- Au5Sn (R32), +1.6% biaxial strain in the (10-10) plane: r2SCAN lattice constant c 14.67 Å, ρ 16.42 g cm⁻³, average nearest-neighbor distance 2.901 Å, d_min(Au–first shell) 2.876 Å, maximum first-shell Au–neighbour separation r_max 3.036 Å, (10-10) out-of-plane strain -2.159 %; vs measured: unstrained Au5Sn (ζ', hcp, R32): density 17.08 g/cm³; unstrained Au5Sn (R32): a = 5.092, c = 14.333 Å (diffraction)
- tetragonal ordered Sc0.75In0.25N (P4/mmm, No. 123), +2% uniaxial strain along [100]: PBEsol lattice constant c 9.034 Å, ρ 5.423 g cm⁻³, average nearest-neighbor distance 2.223 Å, d_min(N–first shell) 2.184 Å, maximum first-shell N–neighbour separation r_max 2.333 Å, mean lateral strain ε_lat -0.411 %
- stishovite (SiO2) (P42/mnm), +1.5% uniaxial strain along [100]: PBEsol lattice constant c 2.677 Å, ρ 4.199 g cm⁻³, average nearest-neighbor distance 1.767 Å, d_min(O–first shell) 1.767 Å, maximum first-shell O–neighbour separation r_max 1.826 Å, mean lateral strain ε_lat -0.412 %; vs measured: unstrained SiO2 (stishovite, P42/mnm): a = 4.18, c = 2.66 Å (298 K), density 4.28 g/cm³ (calculated from X-ray cell)
- trigonal W2MoReSe8 (P3m1, No. 156), -0.75% biaxial strain in the (10-10) plane: PBE+D3(BJ) lattice constant c 25.19 Å, ρ 9.172 g cm⁻³, average nearest-neighbor distance 2.524 Å, d_min(Re–first shell) 2.518 Å, maximum first-shell Re–neighbour separation r_max 2.528 Å, (10-10) out-of-plane strain 0.197 %
- tetragonal cuprous chloride (CuCl) (I41/amd, No. 141), +1.6% uniaxial strain along [100]: PBEsol lattice constant c 8.744 Å, ρ 4.042 g cm⁻³, average nearest-neighbor distance 2.124 Å, d_min(Cu–first shell) 2.124 Å, maximum first-shell Cu–neighbour separation r_max 2.124 Å, mean lateral strain ε_lat -0.486 %; vs measured: unstrained CuCl (nantokite, F-43m): density 4.14 g/cm³ (measured specific gravity)
- rhombohedral In2CS (R3m, No. 160): LDA lattice constant c 19.55 Å
- tetragonal MgAg6 (I4/mmm, No. 139), +0.5% uniaxial strain along [100]: PBEsol lattice constant c 27.50 Å, ρ 9.424 g cm⁻³, average nearest-neighbor distance 2.853 Å, d_min(Mg–first shell) 2.858 Å, maximum first-shell Mg–neighbour separation r_max 2.941 Å, mean lateral strain ε_lat -0.209 %
- rhombohedral Hf2Ti2VN5 (R-3m, No. 166), -3% uniaxial strain along [11-20]: PBE lattice constant c 37.85 Å, ρ 9.409 g cm⁻³, average nearest-neighbor distance 2.144 Å, d_min(N–first shell) 2.096 Å, maximum first-shell N–neighbour separation r_max 2.238 Å, mean lateral strain ε_lat 0.772 %
- δ′-dititanium nitride, -2% biaxial strain in the (100) plane: PBEsol lattice constant c 8.599 Å, ρ 5.064 g cm⁻³, average nearest-neighbor distance 2.012 Å, d_min(Ti–first shell) 2.011 Å, maximum first-shell Ti–neighbour separation r_max 2.083 Å, (100) out-of-plane strain 1.208 %; vs measured: unstrained Ti2N (P42/mnm): density 4.913 g/cm³ (X-ray density); unstrained Ti2N (tetragonal ordered, I41/amd): a = 4.226, c = 8.452 Å (annealed at 800 K)
- Bi2VAsO8 (I-4), -0.8% biaxial strain in the (110) plane: PBE lattice constant c 11.72 Å, ρ 7.146 g cm⁻³, average nearest-neighbor distance 1.852 Å, d_min(V–first shell) 1.742 Å, maximum first-shell V–neighbour separation r_max 1.746 Å, (110) out-of-plane strain 0.739 %
- heazlewoodite (nickel subsulphide), +2.4% biaxial strain in the (11-20) plane: PBE lattice constant c 7.302 Å, ρ 5.759 g cm⁻³, average nearest-neighbor distance 2.251 Å, d_min(Ni–first shell) 2.247 Å, maximum first-shell Ni–neighbour separation r_max 2.588 Å, (11-20) out-of-plane strain -2.105 %; vs measured: unstrained Ni3S2 (heazelwoodite, rhombohedral, R32): a = 5.746, c = 7.134 Å; unstrained Ni3S2 (heazlewoodite, R32): density 5.82 g/cm³
- tetragonal YScInN3 (I4mm, No. 107), -2% biaxial strain in the (100) plane: r2SCAN lattice constant c 13.77 Å, ρ 6.380 g cm⁻³, average nearest-neighbor distance 2.235 Å, d_min(N–first shell) 2.195 Å, maximum first-shell N–neighbour separation r_max 2.432 Å, (100) out-of-plane strain 1.183 %
- Ni4AgCuSn2 (P4/mmm), +0.5% uniaxial strain along [100]: PBEsol lattice constant c 6.240 Å, ρ 9.914 g cm⁻³, average nearest-neighbor distance 2.574 Å, d_min(Ag–first shell) 2.650 Å, maximum first-shell Ag–neighbour separation r_max 3.120 Å, mean lateral strain ε_lat -0.245 %
- tetragonal V2RuFe (P4/mmm, No. 123), -1.6% biaxial strain in the (100) plane: PBEsol lattice constant c 5.683 Å, ρ 8.827 g cm⁻³, average nearest-neighbor distance 2.488 Å, d_min(Fe–first shell) 2.465 Å, maximum first-shell Fe–neighbour separation r_max 2.465 Å, (100) out-of-plane strain 1.885 %
- trigonal MgCd4ZnS6 (P3m1, No. 156), +1.2% biaxial strain in the (10-10) plane: r2SCAN lattice constant c 20.28 Å, ρ 4.178 g cm⁻³, average nearest-neighbor distance 2.475 Å, d_min(Cd–first shell) 2.532 Å, maximum first-shell Cd–neighbour separation r_max 2.562 Å, (10-10) out-of-plane strain -1.299 %
- tetragonal ordered Hf0.5Zr0.5O2 (P-4m2, No. 115), +1.2% biaxial strain in the (100) plane: PBE lattice constant c 5.326 Å, ρ 7.987 g cm⁻³, average nearest-neighbor distance 2.063 Å, d_min(Hf–first shell) 2.053 Å, maximum first-shell Hf–neighbour separation r_max 2.071 Å, (100) out-of-plane strain -0.939 %
- tetragonal TiCo2Ni (P4/mmm, No. 123), -1.6% biaxial strain in the (100) plane: PBEsol lattice constant c 3.482 Å, ρ 8.482 g cm⁻³, average nearest-neighbor distance 2.466 Å, d_min(Co–first shell) 2.466 Å, maximum first-shell Co–neighbour separation r_max 2.512 Å, (100) out-of-plane strain 1.833 %
- rhombohedral Hf3N2 (R3m, No. 160), +0.8% biaxial strain in the (10-10) plane: PBE lattice constant c 24.01 Å, ρ 13.25 g cm⁻³, average nearest-neighbor distance 2.244 Å, d_min(N–first shell) 2.228 Å, maximum first-shell N–neighbour separation r_max 2.328 Å, (10-10) out-of-plane strain -0.606 %
- rhombohedral SrPbCl4 (R-3m, No. 166), +1.5% uniaxial strain along [11-20]: PBE lattice constant c 24.20 Å, ρ 4.120 g cm⁻³, average nearest-neighbor distance 3.035 Å, d_min(Cl–first shell) 3.031 Å, maximum first-shell Cl–neighbour separation r_max 3.078 Å, mean lateral strain ε_lat -0.554 %
- WC-type niobium mononitride (P-6m2, No. 187), -1.2% biaxial strain in the (10-10) plane: PBEsol lattice constant c 2.821 Å, ρ 8.482 g cm⁻³, average nearest-neighbor distance 2.197 Å, d_min(Nb–first shell) 2.197 Å, maximum first-shell Nb–neighbour separation r_max 2.209 Å, (10-10) out-of-plane strain 0.753 %; vs measured: unstrained NbN (P-6m2): a = 2.94, c = 2.79 Å (diffraction); unstrained NbN (phase not stated): density 8.4 g/cm³ (298 K)
- h-boron nitride (P63/mmc, No. 194), +1.6% uniaxial strain along [11-20]: rev-vdW-DF2 lattice constant c 6.553 Å, ρ 2.277 g cm⁻³, average nearest-neighbor distance 1.449 Å, d_min(B–first shell) 1.449 Å, maximum first-shell B–neighbour separation r_max 1.463 Å, mean lateral strain ε_lat -0.138 %; vs measured: unstrained BN (hexagonal, P63/mmc): density 2.3 g/cm³ (theoretical full density); unstrained BN (hexagonal, graphite-like, P63/mmc): a = 2.504, c = 6.674 Å
- trigonal TaMo2N3 (P-3m1, No. 164), -0.75% biaxial strain in the (10-10) plane: PBEsol lattice constant c 16.97 Å, ρ 11.51 g cm⁻³, average nearest-neighbor distance 2.165 Å, d_min(Ta–first shell) 2.182 Å, maximum first-shell Ta–neighbour separation r_max 2.189 Å, (10-10) out-of-plane strain 0.652 %
- trigonal ordered Ga0.75Al0.25As0.75Sb0.25 (P3m1, No. 156), +1.2% biaxial strain in the (10-10) plane: PBEsol lattice constant c 13.63 Å, ρ 4.902 g cm⁻³, average nearest-neighbor distance 2.498 Å, d_min(Ga–first shell) 2.483 Å, maximum first-shell Ga–neighbour separation r_max 2.668 Å, (10-10) out-of-plane strain -0.828 %
- tetragonal ordered ZnTe0.5Se0.5 (P-4m2, No. 115), +0.5% biaxial strain in the (100) plane: PBE lattice constant c 5.969 Å, ρ 5.257 g cm⁻³, average nearest-neighbor distance 2.556 Å, d_min(Se–first shell) 2.524 Å, maximum first-shell Se–neighbour separation r_max 2.531 Å, (100) out-of-plane strain -0.308 %